First-principles data

Task: estimate the B3LYP result for tetragonal cadmium silicon phosphide (#122).
Answer: top Γ-point phonon frequency ν_max with the long-range dipole-dipole (LO-TO) correction 490 cm-1

Q: What does PBE0 give for bowieite (rhodium(III) sulfide) (using the r²SCAN-relaxed structure)?
A: The calculated E_g^dir is 1.81 eV.
Experiment gives it a band gap of 0.8 eV (orthorhombic, thermal gap).

Task: estimate the RPBE result for monoclinic GdCOB (#8).
Answer: lattice parameter along the a axis 8.237 angstrom, b lattice parameter 16.364 angstrom, c 3.626 angstrom and ∠(a, c) 101.41 °
Experimentally, it has a = 8.105, b = 16.032, c = 3.56 Å (295 K, powder XRD, on the paper's own axes).

Q: What does B3LYP give for orthorhombic BaHgSe2 (#26) (structure from r2SCAN with the rVV10 vdW correction)?
A: The calculated bandgap is 1.88 eV.
In the lab, it shows a band gap of 1.56 eV (optical diffuse reflectance spectroscopy).

Q: What does revPBE+D3 give for cubic calcium titanate (#221)?
A: The mean atomic volume is 11.5 Å³/atom.
As measured, CaTiO3 (Pnma) has a volume of 11.17 Å³/atom (diffraction).

Task: estimate the PBE+D3 result for orthorhombic Ba2BiInSe5 (#36).
Answer: enthalpy of formation -1.26 eV per atom

Q: What does revPBE give for orthorhombic dicalcium germanide?
A: The enthalpy of formation is -0.59 eV per atom.

Task: estimate the HSE result for half-Heusler HfPdSn (F-43m).
Answer: mean atomic volume 20.9 Å³/atom
Measurements on it find a volume of 20.83 Å³/atom (diffraction).

Task: estimate the LAK result for calcite-type GaBO3 (R-3c).
Answer: lattice parameter along the a axis 4.603 angstrom and c 14.369 angstrom
Experiment gives it a = 4.566, c = 14.176 Å (single crystal, 100 K, single-crystal X-ray diffraction).

Q: What does optB86b-vdW give for orthorhombic LaInO3 (Pnma)?
A: The enthalpy of formation is -2.69 eV per atom.

Q: What does r2SCAN+U give for corundum-type vanadium sesquioxide (remark: in the listed cell's axes, as a mean over any domains of the calculated C2/c structure)?
A: The c11 is 341 GPa, the c12 is 146 GPa, the c13 is 162 GPa, the c33 is 338 GPa, the c44 is 108 GPa and the c66 is 97.2 GPa.
Measurements on it find a C11 of 216 GPa (trigonal, single crystal, 293 K, ultrasonic), a C12 of 71.5 GPa (high-temperature metallic phase, 298 K), a C13 of 150 GPa (high-temperature metallic phase, 273 K), a C33 of 336 GPa (high-temperature metallic phase, 273 K) and a C44 of 80 GPa (high-temperature metallic phase, 273 K).

Task: estimate the AM05 result for arcanite (potassium sulfate).
Answer: bulk modulus K 25 GPa

Q: What does GGA-PBEsol give for pyrite-type manganese ditelluride (#205)?
A: The enthalpy of formation is -0.11 eV per atom.
As measured, it has a formation enthalpy of -124.7 kJ/mol, or -0.4308 eV/atom (powder, 298 K, EMF with liquid electrolyte).

Q: What does GGA-PBE give for PrAlO3 (R-3c) (remark: of the electrons alone, at long wavelengths)?
A: The index of refraction is 2.15 and the refractive index anisotropy (Δn) is 0.0260.

Q: What does vdW-DF3-opt2 give for orthorhombic strontium plumbate?
A: The lattice parameter along the a axis is 6.065 angstrom, the b lattice parameter is 8.386 angstrom and the c is 5.895 angstrom.
Experiment gives it a = 5.955 Å (298 K, powder XRD, on the paper's own axes).

Q: What does an optimally tuned hybrid with spin-orbit coupling give for tetragonal BaCuSeF (#129) (using the r²SCAN-relaxed structure)?
A: The calculated E_g^dir is 2.91 eV.
Experimentally, it has a band gap of 3.0 eV (298 K, bulk sample, undoped).

Q: What does GGA-PBEsol give for Pd2MnSn (Fm-3m)?
A: The net spin moment is 1.02 Bohr magnetons per atom.
When it is measured, the saturation moment per atom is 1.06 μB (L2_1).

Task: estimate the BEEF-vdW result for CsBiGeS4 (P21/c).
Answer: enthalpy of formation -0.70 eV per atom

Q: What does optB86b-vdW give for K2Ca(CO3)2 (R-3m)?
A: The bulk modulus K is 53 GPa.
Experimentally, K2Ca(CO3)2 (R-3m) has a bulk modulus of 48.8 GPa (single crystal, 298 K, single-crystal synchrotron XRD in helium to 6 GPa).

Q: What does rVV10 give for cubic cadmium fluoride?
A: The Γ-point TO mode frequency is 215 cm-1.
Measurements on CdF2 (Fm-3m) find a zone-centre TO phonon of 200 cm⁻¹ (fluorite, far-IR reflectance).

Q: What does PBEsol-1/2 give for cubic magnesium silicide (#225) (using the r²SCAN-relaxed structure)?
A: The calculated E_g^dir is 2.76 eV.
When it is measured, the smallest direct gap is 2.1 eV (fluorite, Γ15 to Γ1 transition, from optical spectra).

Q: What does RPBE give for monoclinic dithallium tritelluride (#9) (remark: it relaxed far from the starting structure)?
A: The enthalpy of formation is -0.20 eV per atom.
Experiment gives Tl2Te3 (C2/c) a formation enthalpy of -90.2 kJ/mol, or -0.187 eV per atom (at 298 K, by electromotive force measurements).

Task: estimate the revPBE result for sinoite (disilicon dinitride oxide).
Answer: enthalpy of formation -1.46 eV per atom
When it is measured, the formation enthalpy is -888 kJ/mol (powder, 298.15 K, Knudsen-cell mass spectrometry).

Task: estimate the RPBE result for PbF2 (Fm-3m) (remark: without LO-TO splitting).
Answer: ω_max(Γ) 224 cm-1
Measurements on it find a highest zone-centre phonon of 257 cm⁻¹ (300 K, Raman scattering).